Simulation summary

Compound	Symmetry	Case	Method	Remark	Result	measured
C₃Hf₂Nb	P-3m1	under uniaxial strain of +0.8% in the [0001] direction	r2SCAN	-	lattice constant a 3.235 Å; lattice constant c 8.008 Å; density 11.12 g/cm³; mean distance to the nearest neighbour 2.287 Å; shortest distance from Nb to its first shell of neighbours 2.268 Å; longest distance from Nb to its first shell of neighbours 2.268 Å	-
As₃Ga₅InSb₃	P3m1	under biaxial strain of +0.8% in the (0001) plane	r2SCAN	-	lattice constant a 4.266 Å; lattice constant c 20.63 Å; density 5.381 g/cm³; mean distance to the nearest neighbour 2.560 Å; shortest distance from In to its first shell of neighbours 2.629 Å; longest distance from In to its first shell of neighbours 2.647 Å	-
NbPd₂Ti₃	P4/mmm	-	r2SCAN	-	lattice constant a 3.228 Å; lattice constant c 9.291 Å; density 7.705 g/cm³; mean distance to the nearest neighbour 2.734 Å; mean distance from Pd to its 14 nearest neighbours 2.934 Å	-
GeMn₂Pt	P4/mmm	-	r2SCAN	-	lattice constant a 3.926 Å; lattice constant c 3.866 Å; density 10.52 g/cm³; mean distance to the nearest neighbour 2.755 Å	-
NiRuY₂Zn	Imm2	under biaxial strain of -1% in the (001) plane	r2SCAN	-	lattice constant a 4.072 Å; lattice constant b 8.179 Å; lattice constant c 5.668 Å; density 7.089 g/cm³; mean distance to the nearest neighbour 2.646 Å; shortest distance from Zn to its first shell of neighbours 2.525 Å	-
LuFCl2	C2/c	at 12 GPa	r2SCAN	-	lattice constant a 8.485 Å; lattice constant b 5.289 Å; lattice constant c 6.542 Å; density 6.465 g/cm³; mean distance to the nearest neighbour 2.351 Å; shortest distance from Cl to its first shell of neighbours 2.622 Å	-
B₃Ca₅FO₉	Cm	external pressure of 6 GPa	r2SCAN	-	lattice constant a 8.000 Å; lattice constant b 15.73 Å; lattice constant c 3.460 Å; density 3.072 g/cm³; mean distance to the nearest neighbour 1.668 Å; shortest distance from F to its first shell of neighbours 2.322 Å	B3Ca5FO9 (Cm): a = 8.129, b = 16.051, c = 3.539 Å (diffraction structure determination, on the paper's own axes)
HgS₆Te₂Zn₇	P3m1	-	r2SCAN	-	lattice constant a 3.981 Å; lattice constant c 26.20 Å; density 5.105 g/cm³; mean distance to the nearest neighbour 2.381 Å; shortest distance from Te to its first shell of neighbours 2.551 Å; longest distance from Te to its first shell of neighbours 2.641 Å	-
AlAs₂B	P-4m2	under biaxial strain of +1.5% in the (001) plane	HSE06	-	lattice constant a 3.707 Å; lattice constant c 10.66 Å; density 4.254 g/cm³; mean distance to the nearest neighbour 2.256 Å; shortest distance from B to its first shell of neighbours 2.173 Å; longest distance from B to its first shell of neighbours 2.174 Å	-
YZr₃	P6₃/mmc	-	r2SCAN	-	lattice constant a 6.698 Å; lattice constant c 5.225 Å; density 5.932 g/cm³; mean distance to the nearest neighbour 3.230 Å	-
AlHg₃La	I4mm	under biaxial strain of -0.5% in the (001) plane	r2SCAN	-	lattice constant a 4.609 Å; lattice constant c 11.31 Å; density 10.61 g/cm³; mean distance to the nearest neighbour 2.773 Å; shortest distance from La to its first shell of neighbours 3.465 Å; longest distance from La to its first shell of neighbours 3.747 Å	-
CsHS₃	P2₁	-	r2SCAN	-	lattice constant a 4.872 Å; lattice constant b 8.367 Å; lattice constant c 7.064 Å; density 2.714 g/cm³; mean distance to the nearest neighbour 2.022 Å; β of the conventional cell 102.1 °	-
AlSnTi₄	C2/m	-	r2SCAN	-	lattice constant a 9.907 Å; lattice constant b 3.103 Å; lattice constant c 7.327 Å; density 5.350 g/cm³; mean distance to the nearest neighbour 2.823 Å; β of the conventional cell 111.7 °	-
BaSrNb2O6	Fm-3m	at 7.5 GPa	r2SCAN	-	lattice constant a 8.039 Å; density 6.479 g/cm³; mean distance to the nearest neighbour 2.176 Å	-
LiMnSb	P4/nmm	-	PBEsol	not the ground state	lattice constant a 4.375 Å; lattice constant c 6.524 Å; density 4.883 g/cm³; mean distance to the nearest neighbour 2.709 Å	-
ScAuO2	P63/mmc	+0.5% biaxial strain in the (0001) plane	PBEsol	-	lattice constant a 3.229 Å; lattice constant c 12.09 Å; density 8.333 g/cm³; mean distance to the nearest neighbour 2.053 Å; shortest distance from Au to its first shell of neighbours 2.034 Å; longest distance from Au to its first shell of neighbours 2.034 Å	-
Ga₂S₂Te₂Zn	C2	-	r2SCAN	-	lattice constant a 7.921 Å; lattice constant b 10.98 Å; lattice constant c 5.709 Å; density 4.790 g/cm³; mean distance to the nearest neighbour 2.407 Å; β of the conventional cell 133.0 °	-
hexagonal GaP	-	-	r2SCAN	-	lattice constant a 3.842 Å; lattice constant c 6.336 Å; density 4.128 g/cm³; mean distance to the nearest neighbour 2.358 Å; shortest distance from Ga to its first shell of neighbours 2.358 Å; longest distance from Ga to its first shell of neighbours 2.369 Å	GaP (P63mc): a = 3.842, c = 6.335 Å (nanostructure, synchrotron X-ray diffraction); GaP (cubic -43m, F-43m): density = 4130 kg/m³
Sb₃SeTe₂Y₆	C2/m	-	r2SCAN	-	lattice constant a 13.68 Å; lattice constant b 6.118 Å; lattice constant c 8.663 Å; density 5.947 g/cm³; mean distance to the nearest neighbour 2.999 Å; β of the conventional cell 108.3 °	-
In4GaP2Sb3	R3m	-	r2SCAN	-	lattice constant a 4.391 Å; lattice constant c 53.94 Å; density 5.290 g/cm³; mean distance to the nearest neighbour 2.624 Å	-
PdSc₂Zn	Immm	-	r2SCAN	-	lattice constant a 4.687 Å; lattice constant b 4.688 Å; lattice constant c 6.619 Å; density 5.977 g/cm³; mean distance to the nearest neighbour 2.869 Å; mean distance from Sc to its 8 nearest neighbours 2.869 Å	-
SrSnV2O8	P-3m1	-	r2SCAN	-	lattice constant a 5.565 Å; lattice constant c 6.873 Å; density 3.929 g/cm³; mean distance to the nearest neighbour 1.799 Å; shortest distance from O to its first shell of neighbours 1.631 Å; longest distance from O to its first shell of neighbours 1.731 Å	-
Mo3WO12	Cm	+2.4% biaxial strain in the (001) plane	r2SCAN	-	lattice constant a 10.96 Å; lattice constant b 10.95 Å; lattice constant c 3.794 Å; density 4.837 g/cm³; mean distance to the nearest neighbour 1.759 Å; shortest distance from Mo to its first shell of neighbours 1.742 Å	-
Br₅Ca₄P	C2/m	-	PBEsol	-	lattice constant a 18.03 Å; lattice constant b 4.157 Å; lattice constant c 8.191 Å; density 3.304 g/cm³; mean distance to the nearest neighbour 2.864 Å; β of the conventional cell 104.7 °	-
CV2	P-3m1	-2.4% uniaxial strain along [11-20]	r2SCAN	-	lattice constant a 2.878 Å; lattice constant c 4.519 Å; density 5.935 g/cm³; mean distance to the nearest neighbour 2.001 Å; shortest distance from V to its first shell of neighbours 2.001 Å; longest distance from V to its first shell of neighbours 2.030 Å	unstrained CV2 (Mo2C type, P-3m1): a = 2.9, c = 4.587 Å, density = 5.75 g/cm³ (x-ray)
Cd₆S₂SeTe₃	Cm	-	PBEsol	-	lattice constant a 22.79 Å; lattice constant b 4.390 Å; lattice constant c 7.577 Å; density 5.571 g/cm³; mean distance to the nearest neighbour 2.632 Å; β of the conventional cell 109.3 °	-
Br₂ClInMg	P4/mmm	under uniaxial strain of +1% in the [110] direction	HSE06	-	lattice constant a 5.385 Å; lattice constant c 4.878 Å; density 3.925 g/cm³; mean distance to the nearest neighbour 2.779 Å; shortest distance from Cl to its first shell of neighbours 2.439 Å; longest distance from Cl to its first shell of neighbours 2.439 Å	-
In₄S₂SeTe₃	P1	under biaxial strain of -1% in the (010) plane	HSE06	-	lattice constant a 7.190 Å; lattice constant b 7.431 Å; lattice constant c 7.396 Å; density 4.987 g/cm³; mean distance to the nearest neighbour 2.552 Å; shortest distance from Te to its first shell of neighbours 2.798 Å	-
Cs₂F₄Sr	I4/mmm	under biaxial strain of +0.5% in the (001) plane	r2SCAN	-	lattice constant a 4.758 Å; lattice constant c 14.90 Å; density 4.229 g/cm³; mean distance to the nearest neighbour 2.519 Å; shortest distance from Cs to its first shell of neighbours 2.854 Å; longest distance from Cs to its first shell of neighbours 2.854 Å	-
Bi₂O₂S	P-3m1	under biaxial strain of -2% in the (0001) plane	HSE06	-	lattice constant a 3.874 Å; lattice constant c 6.904 Å; density 8.919 g/cm³; mean distance to the nearest neighbour 2.467 Å; shortest distance from Bi to its first shell of neighbours 2.347 Å; longest distance from Bi to its first shell of neighbours 2.356 Å	-
Sn3C2Ge	Cm	-	r2SCAN	-	lattice constant a 6.612 Å; lattice constant b 11.47 Å; lattice constant c 3.794 Å; density 6.383 g/cm³; mean distance to the nearest neighbour 2.267 Å; mean distance from Sn to its 2 nearest neighbours 2.230 Å	-
SnMo2S5Se	Cm	-1% biaxial strain in the (001) plane	r2SCAN+rVV10	-	lattice constant a 13.62 Å; lattice constant b 3.308 Å; lattice constant c 8.756 Å; density 4.941 g/cm³; mean distance to the nearest neighbour 2.456 Å; shortest distance from Mo to its first shell of neighbours 2.370 Å	-